First-principles data

Within r2SCAN, Al4 As1 P1 Sb2 (space group Pmm2, #25) (remark: doubtful) is found to have an electron band mass of 0.32 m_0. Within rev-vdW-DF2, N (space group Cmcm, #63) (uniaxial [010] strain of +3%) (remark: doubtful: two programs disagree under rev-vdW-DF2) is found to have a volume per atom of 21.6 Å3/atom. AgAlCl3Br (space group P1) was studied in PBEsol (remark: without LO-TO splitting), where its maximum zone-center phonon frequency (no LO-TO splitting) equals 473 1/cm. NaLi2Ta3O6 (space group Cm) was studied in GAM (remark: doubtful), where its electron band mass equals 1.18 m_0. Hf2TaSe4Te2 (space group P3m1) (+0.5% uniaxial strain along [1-100]) was studied in LDA, where its density of electronic states g(E) within roughly 0.2 eV on either side of the Fermi level equals 0.396 states/eV per atom. Within HSE06, BaAg2Se2 (space group I4/mmm) (on the lattice of BaAg2S2) is found to have a computed smallest direct gap of 1.842 eV. Mo3 S1 Se7 W1 (space group P3m1, #156) was studied in rVV10, where its computed band gap Eg equals 0.54 eV. Within PBEsol, Ag1 Al1 O4 Zn2 (space group I-42m, #121) (remark: doubtful: the gap is so narrow that the bands may be inverted) is found to have a hole effective mass (harmonic mean over directions) of 2.305 m_0. Within r2SCAN, Hf1 Pt1 S3 Se3 Sn1 (space group P1, #1) (remark: doubtful: it includes the strain energy of another functional's geometry) is found to have a HfSnPtS6–HfSnPtSe6 mixing energy (P312 endmembers as reference) of -0.568 meV per atom. Al2 Nb1 Pt1 (space group P4/mmm, #123) (uniaxially strained by +1.5% along [001], zero transverse strain) was studied in r2SCAN, where its density of electronic states g(E) within roughly 0.2 eV on either side of the Fermi level equals 0.443 states/eV per atom, its ⟨vF⟩ equals 4.538 10⁵ m/s, its strain energy equals 2.048 meV per atom and its uniaxial stress (tension positive) equals 2.632 GPa. Within HLE16, LiAu2BiCl6 (space group R-3) is found to have a direction-averaged optical dielectric constant of 3.462, a long-wavelength refractive index n∞ averaged over polarisation directions of 1.861 and an optical birefringence (extraordinary minus ordinary) of -0.197. Al1 Ga2 Na3 O6 (space group C2/m, #12) was studied in PBEsol, where its heat of formation equals -2.12 eV/atom. Cs6 Fr2 Se1 Te3 (space group Fmm2, #42) was studied in MN15-L (remark: doubtful), where its hole effective mass (harmonic mean over directions) equals 1.900 m_0. S2 Sn1 (space group Fd-3m, #227) was studied in PBEsol, where its volume per atom equals 23.2 Å3/atom. In7 Sb2 (space group P-31m, #162) was studied in MS-PBEl, where its volume per atom equals 26.5 Å3/atom. V2AlC MAX phase (space group P63/mmc) (+4.5% uniaxial strain along [1-100]) was studied in HSE06, where its volume per atom equals 11.8 Å3/atom. Within PBEsol, In2 N3 Sc1 (space group Imm2, #44) is found to have a computed smallest direct gap of 1.181 eV. SrAg2GaSn (space group Imm2) was studied in LDA, where its density of electronic states g(E) within roughly 0.2 eV on either side of the Fermi level equals 0.489 states/eV per atom. Ge1 Li2 Ra1 Se4 (space group I-42m, #121) (biaxial ε∥ = +0.8%, (001) plane) was studied in HSE06, where its lattice parameter along the a axis equals 7.093 Å, its c-axis length equals 8.592 Å, its ρ equals 4.828 g cm⁻³, its mean nearest-neighbour distance equals 2.573 Å, its shortest bond length from Ra to its first coordination sphere equals 3.389 Å and its maximum first-shell Ra–neighbour separation r_max equals 3.493 Å. Within MACE-MPA-0 (machine-learned potential), As4 Mg1 W1 Zn2 (space group I-42m, #121) is found to have a volume per atom of 24.5 Å3/atom. Within LDA, Fe1 Mn1 O3 (space group R-3, #148) (remark: doubtful: it includes the strain energy of another functional's geometry) is found to have a heat of formation of -1.72 eV/atom. Within PBEsol, Al2 C4 Ti3 W3 (space group P3m1, #156) is found to have an elastic modulus C33 of 384.2 GPa, an elastic modulus C44 of 165.2 GPa, a ν_VRH of 0.232, a vL (polycrystal) of 6.783 km s⁻¹, a vt (polycrystal) of 4.006 km s⁻¹ and a Debye temperature from elastic constants of 577.1 K. Ba3 S6 Ti2 (space group I4/mmm, #139) was studied in PET-OMat-S (machine-learned potential), where its elastic modulus C44 equals 19.19 GPa, its ν_VRH equals 0.280, its vL (polycrystal) equals 4.485 km s⁻¹, its vt (polycrystal) equals 2.478 km s⁻¹ and its Debye temperature from elastic constants equals 276.3 K. Within HISS, C1 O1 Ti2 (space group I4_1/amd, #141) is found to have a minimum optical phonon frequency ω_min at the Γ point (imaginary modes negative) of 244.0 1/cm. Ca3Ag2 (space group P-3m1) was studied in LDA, where its density of electronic states g(E) within roughly 0.2 eV on either side of the Fermi level equals 0.862 states/eV per atom. Within HSE06, Ag2 Cd1 Ge1 S2 Se2 (space group Fmm2, #42) is found to have an electron band mass of 0.14 m_0. Pd1 Pt1 Rh1 Y1 (space group Pmmm, #47) was studied in r2SCAN, where its ρ equals 12.15 g cm⁻³, its mean nearest-neighbour distance equals 2.869 Å, its lattice parameter along the a axis equals 4.038 Å, its lattice parameter b equals 4.077 Å, its c-axis length equals 4.094 Å and its average distance from the Y site to its 12 nearest neighbors equals 2.878 Å. N1 Ti6 (space group P-31m, #162) was studied in PET-OMat-S (machine-learned potential) (remark: without LO-TO splitting), where its maximum zone-center phonon frequency (no LO-TO splitting) equals 544 1/cm. Measurements on CrSiTe3 (R-3) find a highest zone-centre phonon of 518 cm⁻¹ (at a low temperature, by Raman spectroscopy, on a single crystal). Within PET-OMat-S+D3(BJ) (machine-learned potential), CrSiTe3 (space group R-3) (+0.8% uniaxial strain along [1-100]) (remark: without LO-TO splitting) is found to have a maximum zone-center phonon frequency (no LO-TO splitting) of 499 1/cm. Within HSE06, Ge1 Mn1 Rh1 Ru1 (space group F-43m, #216) is found to have a computed band gap Eg of 0.00 eV. Within revTPSS, Rh1 Ti2 (space group I4/mmm, #139) (uniaxially strained by -3% along [001], zero transverse strain) is found to have a density of electronic states g(E) within roughly 0.2 eV on either side of the Fermi level of 0.457 states/eV per atom, a ⟨vF⟩ of 4.183 10⁵ m/s, a strain energy of 14.49 meV per atom and a uniaxial stress (tension positive) of -8.667 GPa. Within r2SCAN, Lu4 S1 Se5 (space group Pm, #6) is found to have a heat of formation of -2.09 eV/atom.